DFT results

Crystal & Space group & System & Theory & Remark & Result & measured \\
\hline
In2Sc5N7 & R-3m, rhombohedral & +2.25% equibiaxial strain in (0001) & DFT-LDA & - & reciprocal of the direction-averaged inverse hole effective mass 0.552 m0 & - \\
SnPb4S4Se & R3m, rhombohedral & - & DFT (PBE) & doubtful: the gap is so narrow that the bands may be inverted & reciprocal of the direction-averaged inverse hole effective mass 0.114 m0 & - \\
Zn2CdSnO4 & P3m1, trigonal & - & DFT (PBE) & - & calculated bandgap energy 0.0 eV & - \\
IrNi & P4/mmm, tetragonal & - & DFT-LDA & - & DOS within ~0.4 eV of EF 1.428 states/eV per atom & - \\
ordered Sn0.75Si0.25 & P-4m2, tetragonal & - & WC & - & ΔHf 0.1 eV/atom & - \\
MoPt2-type Ni2V & - & uniaxial [100] strain of +1% & DFT (r2SCAN) & - & maximum distance from Ni to its first-shell neighbors 2.534 angstrom; average transverse strain -0.338 % & - \\
Mo2WZrSe2Te6 & Pm, monoclinic & P = 2 GPa & rev-vdW-DF2 & - & DOS within ~0.4 eV of EF 0.438 states/eV per atom & - \\
MnCuCl4 & Cmmm, orthorhombic & - & DFT (PBE) & doubtful: it relaxed to a cell whose proportions differ from the given one's by over 8% & cell volume per atom 23 A^3/atom & - \\
ordered Ba0.5Sr0.5FCl & Imma, orthorhombic & uniaxial [010] strain of +1% & PBE+D3(BJ) & - & calculated lowest direct bandgap 5.669 eV & - \\
VTi3O8 & Cmmm, orthorhombic & relaxed from Cmmm structure 1 & DFT-LDA & doubtful & DOS within ~0.4 eV of EF 0.298 states/eV per atom; near-EF spin polarization 76.32 % & - \\
Fe2BiLaO6 & R32, rhombohedral & - & DFT (PBEsol) & - & ΔHf -1.8 eV/atom & - \\
Y2SmO4Cl & P4/mmm, tetragonal & - & DFT (PBE) & - & a-axis length 3.939 angstrom; unit-cell edge length c 9.091 angstrom; volumetric mass density 5.034 g/cc; ⟨dNN⟩ 2.373 angstrom & - \\
Pb3HfTi2O9 & Cmmm & at 8 GPa & SCAN & - & reciprocal of the direction-averaged inverse hole effective mass 0.435 m0 & - \\
HfVSi4 & Amm2 & +6.75% shear strain between [100] and [010] & DFT (PBEsol) & - & DOS within ~0.2 eV of EF 0.540 states/eV per atom; strain-induced change in total energy 23.21 meV atom⁻¹; shear component of the stress tensor 7.814 GPa & - \\
rhombohedral BTO & R3m, rhombohedral & - & DFT (PBE) & - & cell volume per atom 13 A^3/atom & volume 12.83 Å³/atom (diffraction) \\
Pb3Mg2S4Se & Imm2, orthorhombic & (001)-plane biaxial strain: +3%, cell clamped out of plane & DFT (PBEsol) & - & calculated bandgap energy 1.0 eV & - \\
CoPtCu2Al8 & C222 & - & MACE-MPA-0 (machine-learned potential) & - & cell volume per atom 15 A^3/atom & - \\
L12 Ir3Pa & - & +1.2% equibiaxial strain in (001) & r²SCAN+SOC & - & DOS within ~0.2 eV of EF 0.441 states/eV per atom; Fermi velocity averaged over the Fermi surface 6.152 10⁵ m/s; strain-induced change in total energy 6.737 meV atom⁻¹; avg. in-plane stress (+ = tension) 5.248 GPa & - \\
graphite (C) & P63/mmc & -0.5% biaxial strain in the (0001) plane & r²SCAN+rVV10 & - & lowest q = 0 optical phonon frequency ν_opt (minus sign if imaginary) 46.59 cm^-1 & - \\
ordered Ga0.5Al0.5P & R3m, rhombohedral & P = 3 GPa & DFT (PBEsol) & doubtful: the k-points may have missed a band edge, or a crossing of bands & electron band mass 0.38 m0 & - \\
Ni3IrGe2Si2 & I4mm & -3% uniaxial strain along [110], other dimensions held & DFT (PBE) & - & ⟨dNN⟩ 2.417 angstrom; d_min(Si–first shell) 2.435 angstrom; maximum distance from Si to its first-shell neighbors 2.467 angstrom & - \\
WPBr & P-6m2, hexagonal & - & PBE+D3(BJ) & - & cell volume per atom 18 A^3/atom & - \\
bismuth tantalate & I4_1/a, tetragonal & - & DFT (PBE) & - & calculated lowest direct bandgap 3.517 eV & BiTaO4 (P-1): band gap 2.77 eV (powder, UV-visible diffuse reflectance) \\
FeLiH4 & Cmmm, orthorhombic & - & DFT (PBE) & - & ΔHf 0.1 eV/atom & - \\
h-BN & P63/mmc & +1.6% uniaxial strain along [11-20] & rev-vdW-DF2 & doubtful & reciprocal of the direction-averaged inverse hole effective mass 1.167 m0 & - \\
HfTi3CN3 & R3m, rhombohedral & +1% equibiaxial strain in (0001) & DFT (PBE) & - & strain along the (0001) plane normal -0.616 % & - \\
Sn3S2Se4 & - & ultrathin sheet, both in-plane lattice constants changed by -0.8% & optB88-vdW & - & reciprocal of the direction-averaged inverse hole effective mass 0.449 m0; strain-induced change in total energy 1.369 meV atom⁻¹; avg. in-plane σ2D (tension > 0) -0.650 N/m & - \\
PtTiS2Se2 & P-3m1, trigonal & - & GFN1-xTB (tight binding) & doubtful: it relaxed to a cell whose proportions differ from the given one's by over 8% & cell volume per atom 18 A^3/atom & - \\
CdCl2 & P-3m1 & - & DFT-LDA & - & cell volume per atom 23 A^3/atom & CdCl2 (R-3m): volume 24.94 Å³/atom (diffraction) \\
ordered HfSn0.5Si0.5O4 & I-4m2, tetragonal & uniaxial [110] strain of +2.4% & DFT (r2SCAN) & - & calculated bandgap energy 4.2 eV & - \\
ordered KTa0.5Nb0.5O3 & P4/mmm, tetragonal & +2% equibiaxial strain in (001) & DFT (PBEsol) & - & strain-induced change in total energy 13.71 meV atom⁻¹; avg. in-plane stress (+ = tension) 8.628 GPa & - \\
indium(III) phosphate & Pnma, orthorhombic & - & rSCAN & doubtful & reciprocal of the direction-averaged inverse hole effective mass 2.111 m0 & - \\